Crystal & Symmetry & Method & Result & lab value \\
\hline
K2Pb3Cl8 & C2/m & r²SCAN shifted to the HSE06 gap + spin-orbit coupling & refractive index at long wavelengths 1.84; electronic permittivity 3.38; refractive index at 589 nm 1.90; birefringence at long wavelengths 0.023; birefringence at 589 nm 0.027; Abbe number 19 & - \\
C8H7FO3 & C2, monoclinic & r²SCAN+rVV10 shifted to the HSE06 gap & refractive index at long wavelengths 1.69; electronic permittivity 2.85; refractive index at 589 nm 1.72; birefringence at long wavelengths 0.290; birefringence at 589 nm 0.322; Abbe number 28 & - \\
K2NaFeH6 & C2/c & r²SCAN shifted to the HSE06 gap & refractive index at long wavelengths 1.74; electronic permittivity 3.02; refractive index at 589 nm 1.78; Abbe number 26; onset of direct absorption at 1 per μm 3.29 eV; calculated onset above band gap 0.11 eV & - \\
CmBr2F & R3m, rhombohedral & r²SCAN+rVV10 shifted to the HSE06 gap & refractive index at long wavelengths 1.93; electronic permittivity 3.72; refractive index at 589 nm 1.97; birefringence at long wavelengths 0.015; birefringence at 589 nm 0.017; Abbe number 34 & - \\
BaAg2SnTeS3 & P1, triclinic & r²SCAN+rVV10 shifted to the HSE06 gap & refractive index at long wavelengths 2.60; electronic permittivity 6.78; refractive index at 589 nm 2.90; birefringence at long wavelengths 0.209; birefringence at 589 nm 0.368; onset of direct absorption at 1 per μm 2.17 eV & - \\
PbV2(P2O7)2 & P-1, triclinic & r²SCAN+U shifted to the HSE06 gap & refractive index at long wavelengths 1.76; electronic permittivity 3.09; refractive index at 589 nm 1.79; birefringence at long wavelengths 0.062; birefringence at 589 nm 0.072; Abbe number 37 & - \\
MnHAsO4·H2O & P21, monoclinic & r²SCAN+U+rVV10 shifted to the HSE06 gap & refractive index at long wavelengths 1.67; electronic permittivity 2.80; refractive index at 589 nm 1.69; birefringence at long wavelengths 0.042; birefringence at 589 nm 0.046; Abbe number 46 & refractive index 1.639 (krautite, at 589 nm, middle principal value) \\
SrCaMn2O6 & Cmmm & r²SCAN+U shifted to the HSE06 gap & refractive index at long wavelengths 2.60; electronic permittivity 6.77; refractive index at 589 nm 2.99; birefringence at long wavelengths 0.062; birefringence at 589 nm 0.164; onset of direct absorption at 1 per μm 2.44 eV & - \\
PuHBr2 & P63/mmc, hexagonal & r²SCAN+rVV10 shifted to the HSE06 gap & refractive index at long wavelengths 2.02; electronic permittivity 4.06; refractive index at 589 nm 2.07; birefringence at long wavelengths 0.077; birefringence at 589 nm 0.101; Abbe number 23 & - \\
CaCd2Sb2 & P-3m1 & r²SCAN+rVV10 shifted to the HSE06 gap & refractive index at long wavelengths 3.59; electronic permittivity 12.9; refractive index at 589 nm 4.47; birefringence at long wavelengths 0.055; birefringence at 589 nm 0.105; onset of direct absorption at 1 per μm 1.05 eV & - \\
Cs2CeSm2S6 & C2/m, monoclinic & r²SCAN+rVV10 shifted to the HSE06 gap & refractive index at long wavelengths 2.16; electronic permittivity 4.68; refractive index at 589 nm 2.32; birefringence at long wavelengths 0.174; birefringence at 589 nm 0.267; onset of direct absorption at 1 per μm 2.66 eV & - \\
MgInGaTe4 & I-4, tetragonal & r²SCAN shifted to the HSE06 gap + spin-orbit coupling & refractive index at long wavelengths 2.81; electronic permittivity 7.88; refractive index at 589 nm 3.32; birefringence at long wavelengths 0.021; birefringence at 589 nm 0.038; onset of direct absorption at 1 per μm 1.94 eV & - \\
C6H12CuN2O4 & P21/c, monoclinic & r²SCAN+rVV10 shifted to the HSE06 gap & refractive index at long wavelengths 1.63; electronic permittivity 2.65; refractive index at 589 nm 1.65; birefringence at long wavelengths 0.147; birefringence at 589 nm 0.161; Abbe number 53 & - \\
BaLa2TeO7 & P21/c, monoclinic & r²SCAN shifted to the HSE06 gap & refractive index at long wavelengths 1.97; electronic permittivity 3.90; refractive index at 589 nm 2.01; birefringence at long wavelengths 0.026; birefringence at 589 nm 0.027; Abbe number 43 & - \\
KMgAlH6 & P312, trigonal & r²SCAN shifted to the HSE06 gap & refractive index at long wavelengths 1.68; electronic permittivity 2.81; refractive index at 589 nm 1.71; birefringence at long wavelengths 0.052; birefringence at 589 nm 0.061; Abbe number 28 & - \\
RbZnSbBr6 & P312, trigonal & r²SCAN shifted to the HSE06 gap + spin-orbit coupling & refractive index at long wavelengths 2.03; electronic permittivity 4.11; refractive index at 589 nm 2.14; birefringence at long wavelengths 0.068; birefringence at 589 nm 0.085; Abbe number 11 & - \\
AgCoO3 & P-1 & r²SCAN+U shifted to the HSE06 gap & refractive index at long wavelengths 3.83; electronic permittivity 14.7; refractive index at 589 nm 3.72; birefringence at long wavelengths 1.419; birefringence at 589 nm 1.056; onset of direct absorption at 1 per μm 1.09 eV & - \\
Tl2CuInF6 & Fm-3m, cubic & r²SCAN shifted to the HSE06 gap & refractive index at long wavelengths 1.96; electronic permittivity 3.84; refractive index at 589 nm 2.17; onset of direct absorption at 1 per μm 2.47 eV; calculated onset above band gap 0.26 eV; onset of direct absorption at 10 per μm 2.81 eV & - \\
CsEuTaS4 & P21/m, monoclinic & r²SCAN+rVV10 shifted to the HSE06 gap & refractive index at long wavelengths 2.17; electronic permittivity 4.69; refractive index at 589 nm 2.41; birefringence at long wavelengths 0.144; birefringence at 589 nm 0.320; onset of direct absorption at 1 per μm 2.19 eV & - \\
Rb2Ca2(SO4)3 langbeinite & - & r²SCAN shifted to the HSE06 gap & refractive index at long wavelengths 1.55; electronic permittivity 2.40; refractive index at 589 nm 1.56; Abbe number 80; onset of direct absorption at 1 per μm 8.67 eV; calculated onset above band gap 1.34 eV & refractive index 1.52 (powder, at 589 nm, grain immersion) \\
Na3PaO4 & Cmmm, orthorhombic & r²SCAN shifted to the HSE06 gap & refractive index at long wavelengths 1.76; electronic permittivity 3.09; refractive index at 589 nm 1.78; birefringence at long wavelengths 0.139; birefringence at 589 nm 0.146; Abbe number 44 & - \\
TiRuIrAl & F-43m, cubic & r²SCAN shifted to the HSE06 gap & refractive index at long wavelengths 5.03; electronic permittivity 25.3; refractive index at 589 nm 5.78; onset of direct absorption at 1 per μm 1.01 eV; calculated onset above band gap 0.07 eV; onset of direct absorption at 10 per μm 1.43 eV & - \\
C6H11N3O3 & P21, monoclinic & r²SCAN+rVV10 shifted to the HSE06 gap & refractive index at long wavelengths 1.58; electronic permittivity 2.50; refractive index at 589 nm 1.60; birefringence at long wavelengths 0.020; birefringence at 589 nm 0.021; Abbe number 53 & - \\
Hf3Ni4Sb2As2 & I-42m, tetragonal & r²SCAN shifted to the HSE06 gap & refractive index at long wavelengths 4.07; electronic permittivity 16.6; refractive index at 589 nm 4.61; birefringence at long wavelengths 0.125; birefringence at 589 nm 0.098; onset of direct absorption at 1 per μm 1.31 eV & - \\
CaAg2SiF8 & P2/m & r²SCAN shifted to the HSE06 gap & refractive index at long wavelengths 1.50; electronic permittivity 2.25; refractive index at 589 nm 1.51; birefringence at long wavelengths 0.036; birefringence at 589 nm 0.039; Abbe number 65 & - \\
CaPH & P21/m, monoclinic & r²SCAN shifted to the HSE06 gap & refractive index at long wavelengths 2.51; electronic permittivity 6.30; refractive index at 589 nm 2.79; birefringence at long wavelengths 0.054; birefringence at 589 nm 0.112; onset of direct absorption at 1 per μm 2.64 eV & - \\
Sr4MoO6 & C2/c & r²SCAN+U shifted to the HSE06 gap & refractive index at long wavelengths 2.05; electronic permittivity 4.19; refractive index at 589 nm 2.05; birefringence at long wavelengths 0.080; birefringence at 589 nm 0.201; onset of direct absorption at 1 per μm 1.83 eV & - \\
BiNiSbO6 & P42nm, tetragonal & r²SCAN+U shifted to the HSE06 gap & refractive index at long wavelengths 2.26; electronic permittivity 5.11; refractive index at 589 nm 2.50; birefringence at long wavelengths 0.081; birefringence at 589 nm 0.036; onset of direct absorption at 1 per μm 1.99 eV & - \\
CeYCu2O2Te2 & P4mm & r²SCAN shifted to the HSE06 gap & refractive index at long wavelengths 2.61; electronic permittivity 6.80; refractive index at 589 nm 2.77; birefringence at long wavelengths 0.053; birefringence at 589 nm 0.086; onset of direct absorption at 1 per μm 2.66 eV & - \\
Sr4Th3PuN8 & R-3m & r²SCAN shifted to the HSE06 gap & refractive index at long wavelengths 2.63; electronic permittivity 6.92; refractive index at 589 nm 2.83; birefringence at long wavelengths 0.246; birefringence at 589 nm 0.261; onset of direct absorption at 1 per μm 1.43 eV & - \\
CaFe3F9 & P21/m, monoclinic & r²SCAN+U shifted to the HSE06 gap & refractive index at long wavelengths 1.56; electronic permittivity 2.43; refractive index at 589 nm 1.58; birefringence at long wavelengths 0.045; birefringence at 589 nm 0.059; onset of direct absorption at 1 per μm 3.63 eV & - \\
C18H26Cl2N2 & P-1, triclinic & r²SCAN+rVV10 shifted to the HSE06 gap & refractive index at long wavelengths 1.74; electronic permittivity 3.02; refractive index at 589 nm 1.79; birefringence at long wavelengths 0.300; birefringence at 589 nm 0.357; Abbe number 20 & - \\